Computed values

PET-OMAD-S+D3(BJ) (machine-learned potential) gives MgTl₂Se₄ (R3̄m) an atomic volume of 26.6 A^3/atom. In the lab, SO2 (Aea2) shows a volume of 18.45 Å³/atom (143 K, diffraction). PET-MAD-S 1.6+D3(BJ) (machine-learned potential) gives SO2 (Pmc21) an atomic volume of 13.6 A^3/atom. TM gives Ti₂GaC (R3m) an atomic volume of 13.5 A^3/atom. DFT-PBEsol predicts that AlB₂N₃ (P3m1) (+2% biaxial strain in the (11-20) plane) has an atomic volume of 7.6 A^3/atom. DFT-PBEsol gives YRu₂AsSi (I4mm) an atomic volume of 16.6 A^3/atom. DFT-PBEsol gives Ti₂RuSi₂ (Immm) (-0.8% biaxial strain in the (001) plane) an atomic volume of 14.3 A^3/atom. PET-OMAD-S (machine-learned potential) predicts that InGa₂P₃ (P6₃mc) has an atomic volume of 21.9 A^3/atom. rVV10 predicts that SnHfNb₂S₈ (P2/m) has an atomic volume of 21.9 A^3/atom. r2SCAN+D3(BJ)-ATM gives Y₂AlN₃ (Immm) (+0.8% biaxial strain in the (010) plane) an atomic volume of 12.8 A^3/atom. DFT (r2SCAN) gives PtAu₃ (C2/m) (+2.4% biaxial strain in the (001) plane) an atomic volume of 17.1 A^3/atom. DFT (r2SCAN) predicts that ordered Ba₀.₅Ca₀.₅IrGe₃ (Amm2) has an atomic volume of 20.4 A^3/atom. In the lab, unstrained Ge (Fd-3m) shows a volume of 22.63 Å³/atom (diffraction). DFT (LDA) gives 2H-germanium (+1% uniaxial strain along [1-100]) an atomic volume of 22.9 A^3/atom.